Simulation summary

## VNaO₃ (R3̄)
DFT-HSE06 results
calculated minimum direct band gap: 4.09 eV
expt.: VNaO3 (C2/c): band gap 3.1 eV (powder, 295 K, diffuse reflectance)

## InMg₃Sb₅Se₆S₆ (Cm), (010) slab
DFT-r2SCAN results
γ_surf: 0.46 J/m²

## TaHf₂C₂P (P6₃mc)
DFT-r2SCAN results
modulus of rigidity: 160 GPa
modulus of elasticity in tension: 389 GPa

## Al₉PbP₉Te₂S₃₆ (P1)
DFT-HSE06 results
calculated minimum direct band gap: 1.95 eV

## Ag3Cu3Cd3Sb4S12 (R3)
DFT-HSE06 results
calculated minimum direct band gap: 1.58 eV
calculated band gap in the presence of spin-orbit coupling: 1.56 eV

## MoOS (R3m)
r2SCAN+rVV10 results
heat of formation: -1.44 eV per atom

## NaSbTe₂ (R3̄m), (101̄7) slab
r2SCAN+rVV10 results
γ_surf: 0.38 J/m²

## Al₂Re₂PrC (P4/mmm)
Meep, on r2SCAN results
wire-grid polarization extinction ratio (PER) at 365 nm: 30.1 dB
wire-grid pass-axis transmission (365 nm): 65 %

## indium beta-alumina (Al₁₁InO₁₇)
DFT-r2SCAN results
average volume per atom: 10.7 Å^3/atom

## NbY₂N₃ (P6₃/mmc)
DFT-r2SCAN results
bulk modulus B_0: 217 GPa

## CuSiTe3 (P-31m)
rev-vdW-DF2 results
average volume per atom: 25.9 Å^3/atom

## VLiCl₆ (R3̄), (011̄5) slab
r2SCAN+rVV10 results
remark: may be polar
γ_surf: 0.25 J/m²

## Sm₃NaSiTe₃S₄ (P6₃)
DFT-HSE06 results
heat of formation: -1.54 eV per atom

## NaW(O2)F5 (Fmm2)
the Bethe-Salpeter equation for an X-ray absorption spectrum (on r2SCAN's bands) results
Bethe–Salpeter O 1s photoabsorption cross section at the lowest-energy peak: 5.91 Mb

## MgMo2N4H2 (P-3m1), (0001) surface
r2SCAN+rVV10 results
valence band maximum below the vacuum level: 2.08 eV

## SnMg₂S₂Cl₄ (P3̄m1)
r2SCAN+rVV10 results
heat of formation: -1.66 eV per atom

## LaIn14As (P4/mmm)
r2SCAN+rVV10, from the optical spectrum results
ħω_p (Drude): 6.93 eV

## Mo₂TiSb₃Te₄ (Fmm2)
r2SCAN+rVV10 results
average volume per atom: 22.7 Å^3/atom

## Re₄TiN₃ (P6₃/mmc)
DFT-r2SCAN results
net magnetization: 0.00 μB/atom

## Pt₂MgCuO₆ (Cmmm), temperature: 300
Boltzmann equation in r2SCAN+U results
mean phonon Γ/ω at room temperature (r2SCAN+U BTE): 1.24 %
off-diagonal share of the phonon thermal conductivity at room temperature in an r2SCAN+U BTE calculation: 0.94 %

## V₂LiCsSi₄O₁₂ (C2/m), temperature: 300
Boltzmann equation in PET-OMat, on a structure that the potential relaxed and DFT didn't results
mean frequency-normalised phonon linewidth at room temperature from MLIP-based Boltzmann transport: 1.44 %
off-diagonal fraction κ_OD/κ_L at room temperature (phonon Boltzmann transport, MLFF): 6.88 %
relative weight of the four-phonon channel in the scattering of phonons that carry heat, from MLIP-based Boltzmann transport at room temperature: 6.2 %
phonon mean free path at 50% cumulative lattice thermal conductivity at room temperature (BTE, machine-learning potential): 13.7 nm

## HgCu₂SiS₄ (I4̄), temperature: 600, bands: hse06, doping: 21
Boltzmann transport at a constant relaxation time (r2SCAN's bands fitted to HSE06's, with spin-orbit coupling) results
p-type PF_max (600 K, τ = 10 fs): 65.9 μW/(cm K²)
(S²σ)_max for hole doping along the highest-PF axis (CRTA, τ = 10 fs, T = 600 K): 68.5 μW/(cm K²)
p-type PF_best/PF_worst at 600 K and the optimal doping for the best axis: 1.1

## SnPd₃O₈ (P2₁/c)
DFT-HSE06 results
calculated VBM–CBM gap: 1.48 eV

## Al₄Ga₂Ru₉Fe₂Ta (C2/m)
DFT-r2SCAN results
modulus of rigidity: 124 GPa
modulus of elasticity in tension: 315 GPa